formula; space group; case; functional; remark; result; experiment
(010) monoclinic CdZn2SSe2 surface; Cm; 4.1 Å film; PBE; -; "average nearest-neighbor distance 2.360 Å; film thickness measured between the outermost atomic centers 2.579 Å; minimum distance between any two atoms 2.266 Å"; -
NbS2; -; sheet; LDA (VWN); doubtful; DOS within ~0.4 eV of EF 0.674 states/eV per atom; -
monoclinic sodium zinc germanide Na6ZnGe2; C2/m; -; PBEsol+D3(BJ); -; DOS within ~0.2 eV of EF 0.094 states/eV per atom; -
ZrN; P63/mmc; -; PBEsol; -; DOS within ~0.4 eV of EF 0.263 states/eV per atom; -
orthorhombic lanthanum manganese silicide LaMnSi2; Cmcm; -; PBEsol; -; magnetic moment per atom 0.46 μB per atom; saturation moment per atom = 0.45 μB (powder, 4.2 K, magnetisation extrapolated to infinite field)
ZnCdSe2; R3m; (11-20) surface, 8.3 Å film; LDA; -; electron affinity 4.44 eV; -
(010) monoclinic platinum palladium selenide PtPdSe4 surface; P21/c; 11.8 Å film; HSE06; -; electron affinity 4.34 eV; -
trigonal Li-Au-Sn compound LiAuSn2; P-3m1; -; PBEsol; -; "lattice parameter along the a axis 4.343 Å; cell length c 5.328 Å; calculated density 8.419 g cm⁻³; average nearest-neighbor distance 2.722 Å; minimum distance between any two atoms 2.664 Å"; -
(010) orthorhombic hafnium titanium germanide HfTiGe2 surface; Amm2; 3.8 Å film; MS2; -; DOS within ~0.2 eV of EF 1.127 states/eV per atom; -
monoclinic Sn4S7Se; Cm; freestanding sheet, 2 layers; PBE+D3; -; cleavage energy Ecl 0.33 J m⁻²; -
(110) orthorhombic Ta-Ga-Al compound Ta2GaAl surface; Pmmm; 11.6 Å film; PBEsol; -; surface energy per unit area 1.86 J m⁻²; -
trigonal GaAl2BSb4; P3m1; Ge replacing Al (GeAl) (site 1 of 2), 1 in 8; PET-OMAD-S (machine-learned potential); -; substitutional energy 0.60 eV; -